Simulation summary

With r2SCAN+rVV10, we obtain for 2H-MoS2 (space group P63/mmc) a density ρ of 4.90 g/cm^3, a decomposition energy ΔEd (compound minus competing phases) of -259 meV per atom and a cohesive energy Ec of 5.04 eV/atom. Experimentally, it has a density of 4.9982 g/cm³ (molybdenite, 299 K, X-ray diffraction) and a cohesive energy of 5.13 eV per atom (heats of formation).
With a learned potential, on a structure that the potential relaxed and DFT didn't, we obtain for BaSrCu4 (space group No. 187) a MLIP-relaxed volume (no DFT relaxation) of 28.10 Å³/atom, a formation energy from a machine-learning potential on its own relaxed structure without DFT relaxation of 0.079 eV/atom and a ML-potential decomposition energy (negative if stable, structure relaxed by the potential and not by DFT) of 120 meV per atom.
With PBE, we obtain for the (111) facet of Ir (300 °C, 100 Pa) an E_exch with layer 2 (minimum) of 0.00 eV, an energy barrier for O + H of 1.05 eV, an OH + H activation energy (Ea) of 0.53 eV and a log10 of the time to clean the surface in seconds of -3.60.
Calculations on RbLiF2 (space group C2/c) with r²SCAN yield a density ρ of 3.48 g/cm^3, a decomposition energy ΔEd (compound minus competing phases) of 4 meV per atom and a cohesive energy Ec of 4.04 eV/atom.
With HSE06, we obtain for SnP2S6 (space group R3) a theoretical energy gap of 2.03 eV. In experiments on it, the band gap is 2.3 eV (layered rhombohedral R3, single crystal, UV-Vis-NIR transmission).
With r²SCAN, we obtain for NiIn4 (space group No. 65) a volume per atom of 22.2 Å³/atom.
Calculations on Si: the Si(001) surface with 1 C and 2 O added, structure 5b05c8 with r²SCAN yield an energy relative to the starting structure of -0.31 eV.
Calculations on CaCoSi (space group No. 129) with r²SCAN yield a density ρ of 3.86 g/cm^3, a decomposition energy ΔEd (compound minus competing phases) of 8 meV per atom, a cohesive energy Ec of 4.30 eV/atom and a DOS at the Fermi level of 0.43 per eV per atom.
Calculations on LaIr2P (space group No. 180) with r²SCAN yield a formation enthalpy of -1.09 eV/atom.
With r2SCAN, we obtain for GaSe grown at 900 °C (anion share 1) with Cd at a doping level of 10^17.55 cm⁻³ a log10 of the hole concentration in cm⁻³ of 17.14, a log₁₀ solid solubility (cm⁻³) of 18.03 and a dopant chemical potential relative to saturation of -0.160 eV.
Calculations on the (111) B2 YIn surface with PBE yield a work function φ of 3.62 eV.
Calculations on the (001) Li2PdH2 surface (space group No. 139) with r²SCAN yield a work function φ of 2.02 eV.